Simulation summary

Task: estimate the PET-OMAD-S (machine-learned potential) result for tetragonal Ba$_{2}$BiSbO$_{6}$ (space group P4/mmm, No. 123) (shear strain of +3.6% between the [001] and [110] directions).
Answer: energy relative to the unstrained cell 2.988 meV/atom and shear stress 1.705 GPa

Task: estimate the DFT-PBE result for monoclinic CoPt$_{3}$GeSi$_{3}$ (space group Pm, No. 6).
Answer: lowest optical phonon at the zone centre (negative if imaginary) 55.54 cm⁻¹

Q: What does DFT-PBE give for tetragonal ordered In$_{0.75}$Ga$_{0.25}$P (space group I422, No. 97) (at a pressure of 0.5 GPa)?
A: The volume is 20.4 Å³ per atom.

Task: estimate the PET-MAD-S 1.6+D3(BJ) (machine-learned potential) result for Mo4S7Se (space group Pm).
Answer: volume 18.2 Å³ per atom

As measured, YTaO4 (M' monoclinic, P2/c) has a formation enthalpy of -2067 kJ/mol (powder, 298 K, oxide melt solution calorimetry with literature oxide enthalpies).
Q: What does DFT-PBE give for monoclinic YTaO$_{4}$ (space group P2$_{1}$, No. 4)?
A: The formation energy is -3.21 eV per atom.

Task: estimate the DFT-PBEsol result for TiWN2 (space group P3m1).
Answer: volume 9.8 Å³ per atom

Experimentally, PbTiO3 (P4mm) has a volume of 12.67 Å³/atom (158 K, diffraction).
Q: What does DFT-PBE give for macedonite (PbTiO$_{3}$) (remark: doubtful: it relaxed to a cell whose proportions differ from the given one's by over 8%)?
A: The volume is 14.1 Å³ per atom.

Task: estimate the DFT-r2SCAN result for a 2D sheet of WS$_{2}$ (+4% equibiaxial in-plane strain).
Answer: energy relative to the unstrained cell 51.75 meV/atom and mean in-plane stress, positive in tension 6.640 N/m

Task: estimate the PW91 result for tetragonal ordered Hf$_{0.5}$Ti$_{0.5}$S$_{2}$ (space group P$\bar{4}$m2, No. 115) (remark: doubtful: the gap is so narrow that the bands may be inverted).
Answer: mean electron effective mass 0.14 electron masses

Q: What does DFT-PBE give for orthorhombic ordered LaNiGa$_{1.5}$Al$_{0.5}$ (space group Amm2, No. 38) (-1.5% (010) biaxial strain)?
A: The volume is 20.0 Å³ per atom.

Q: What does PET-OMat-S (machine-learned potential) give for orthorhombic AgPbAlAs$_{2}$ (space group Pmmm, No. 47)?
A: The shear modulus (Hill average) is 5.78 GPa and the Young's modulus (Hill average) is 16.58 GPa.

In the lab, SnO2 (P42/mnm) shows a volume of 11.91 Å³/atom (diffraction).
Task: estimate the DFT-PBE result for tetragonal SnO$_{2}$ (space group P4$_{2}$/nmc, No. 137) (remark: doubtful).
Answer: volume 11.8 Å³ per atom